First-principles data

CuTaTi (#129), C_i^0 defect, 24-atom cell; r²SCAN; electronic density of states near the Fermi level (within about 0.4 eV): 0.803 states/eV per atom
scheelite-type ScVO4 (I41/a), Cr substituting for V, 1 in 4; HSE12s (remark: doubtful); computed largest gap near E_F: 3.046 eV [observed: undoped ScVO4 (I41/amd): optical gap 3.49 eV (77 K, lowest band of the luminescence excitation spectrum)]
Cu2HgSnS4 (I-42m); LDA; computed ε(lowest unoccupied) − ε(highest occupied): 0.000 eV
BrEuH (#129), Se_Br defect, 1 in 8; HSE12; computed largest gap near E_F: 1.925 eV; computed ε(lowest unoccupied) − ε(highest occupied): 0.435 eV; cell spin magnetic moment: 55 μB; maximum atom-resolved spin moment: 6.842 μB
LaPd4Sn6 (#121), (001) surface plane, 5.0 Å film; r2SCAN+D3(BJ); surface formation energy: 0.97 J m⁻²
Br2NbO, Sb_Nb defect in a sheet, 1 in 8; mTASK; valence band maximum below the vacuum level: 5.61 eV
B11 TiAu (P4/nmm), (100) surface, 9.9 Å film; r2SCAN+SOC; surface formation energy: 2.03 J m⁻²
half-Heusler GePtTi, Mo_Ge defect, 25% Mo; HSE (remark: doubtful: the moment doesn't fit the electron count, so bands are partly filled on this k-mesh); computed ε(lowest unoccupied) − ε(highest occupied): 0.000 eV; cell spin magnetic moment: 1.5 μB; maximum atom-resolved spin moment: 1.354 μB
Cs2HgI4 (#4), Cs_i^0 defect, 28-atom cell; v2-sregTM; maximum atom-resolved spin moment: 0.274 μB
I6Rb2Ru (#225), (111) surface plane, 19.1 Å film; HSE; conduction band minimum below the vacuum level: 4.95 eV
Al3Hf2Zr2 (#191), Ti_Zr defect, 1 in 12; MS-B86bl (remark: doubtful: it includes the strain energy of another functional's geometry); ΔE_sub: 0.51 eV
NaCdPS4 (I-4); GGA-PBEsol; conduction-band effective mass: 0.41 m_0
Rb2CaBr4 (C2/m); GGA-PBEsol; computed largest gap near E_F: 4.097 eV; computed ε(lowest unoccupied) − ε(highest occupied): 4.097 eV
CoFe2Ni (#160), (11-20) surface plane, 6.2 Å film; HSE; maximum atom-resolved spin moment: 3.289 μB
Rh5Sn (#12); GGA-PBEsol; volume: 14.5 Å³ per atom
CuScY, (110) film, about 12 Å thick (on the ordered crystal's own axes); BLYP; electronic density of states near the Fermi level (within about 0.2 eV): 1.396 states/eV per atom
Hf4N7Ti3 (#160); r2SCAN+SOC (remark: doubtful: it includes the strain energy of another functional's geometry); formation energy from the elements: -1.88 eV atom⁻¹
PdRhRu12 (P2/m); GGA-PBEsol; formation energy from the elements: 0.11 eV atom⁻¹
CPSb2Ti4 (#164), Va_C^0 defect, 32-atom cell; r²SCAN; mean outward relaxation of the nearest neighbours around the defect: 0.125 angstrom; maximum change in position of a host atom: 0.129 angstrom
ordered Ta0.5Nb0.5W3 (#123), Nb_Ta^0 defect, 32-atom cell, from the pure elements; r²SCAN; E_form: 0.10 eV
Y2Pd5Si2 (P4/mmm), neutral Si vacancy, 36-atom cell, from the pure elements; r²SCAN; E_form: 2.35 eV
Mo4Ta5 (#139), (100) surface plane, 14.5 Å film; GGA-PBEsol; computed energy band gap: 0.00 eV
AgCuSnTe3 (#11), Cu_Te^0 defect (next to 3 Ag, 2 Sn and 1 Te), 24-atom cell, from the pure elements; r²SCAN (remark: doubtful: the cells may differ in a second way, such as a distortion that only some of them made, so their differences needn't come from the stated change); E_form: 1.03 eV
AuLa2Ni4Sb3 (#115), Sb_i^0 defect, 30-atom cell, from the pure elements; r2SCAN+rVV10 (remark: doubtful: it includes the strain energy of another functional's geometry); E_form: 2.11 eV
ordered Mg0.5Zn0.5Te (#33), (010) surface plane, 8.9 Å film; r²SCAN; surface formation energy: 0.30 J m⁻²
Ba2LaO6Zr (#12), Zr_Ba^0 defect, 30-atom cell, from the pure elements; HSE (remark: doubtful: it includes the strain energy of another functional's geometry); E_form: -6.94 eV
As4Cu3MnSr2 (#115), Sb_As defect (site 2 of 3), 1 in 16; r²SCAN (remark: not the ground state); electronic density of states near the Fermi level (within about 0.4 eV): 0.194 states/eV per atom; spin polarization ratio near the Fermi energy: 7.89 %; cell spin magnetic moment: 19.59 μB; maximum atom-resolved spin moment: 4.264 μB
AlAsC2Nb4 (#187), Va_As^0 defect, 32-atom cell; HSE; electronic density of states near the Fermi level (within about 0.4 eV): 0.324 states/eV per atom
AlCaPt (#129), (100) surface plane, 4.2 Å film; HSE (remark: doubtful); work function Φ: 2.64 eV
Sc3SiSe (P21/m), (100) surface, 14.9 Å film; LDA; electronic density of states near the Fermi level (within about 0.2 eV): 1.153 states/eV per atom
ZrGeSeTe3 (Cmc21), sheet, 1 layer; rVV10; m_h* (harmonic average over directions): 0.449 m_0
BaMoO3 (#194); r²SCAN; a: 5.850 angstrom; c lattice constant: 9.310 angstrom